Computed values

Q: What does PBE+D3 give for SbOF (P21/c)?
A: The magnetic moment is 0.0 μB/atom.

Task: estimate the r²SCAN result for Th$_{2}$PoTe (P4/mmm).
Answer: formation energy per atom -1.1 eV atom⁻¹

Task: estimate the r²SCAN result for CaV$_{2}$O$_{6}$ (calcium metavanadate) (C2/m).
Answer: volumetric mass density 3.10 g/cm^3, ΔE vs. competing phases -12 meV atom⁻¹ and cohesive energy 5.98 eV atom⁻¹

Task: estimate the r²SCAN result for KNa$_{2}$BeF$_{5}$ (I4/mcm).
Answer: theoretical band gap E$_{g}$ 7.1 eV

Q: What does r2SCAN, from the optical spectrum give for KCaRh$_{4}$As$_{4}$ (Cmmm)?
A: The free-carrier plasma energy is 3.54 eV.

Q: What does DD-RSH-CAM with spin-orbit coupling give for ordered CsI$_{2.5}$Br$_{0.5}$ (Cm)?
A: The theoretical band gap E$_{g}$ is 3.0 eV.

Task: estimate the HSE result for FeSeS (P21/c).
Answer: theoretical band gap E$_{g}$ 1.9 eV

As measured, LaPtSi3 (I4mm) has an electron–phonon coupling constant of 0.47 (polycrystal, by McMillan's formula, from Tc and Debye temperature).
Q: What does linear response in r2SCAN give for LaPtSi3 (I4mm)?
A: The λ$_{e}$-ph is 0.40.